DFT results

Within r²SCAN+rVV10, HfTi2NbN4 in Pmm2 (remark: doubtful: it includes the strain energy of another functional's geometry) is found to have a formation enthalpy of -1.8 eV atom⁻¹.

Measurements on FeAs2 (Pnnm) find a volume of 15.23 Å³/atom (diffraction). löllingite (iron diarsenide) was studied in GGA-PBEsol, where its V/N equals 15 Å³/atom.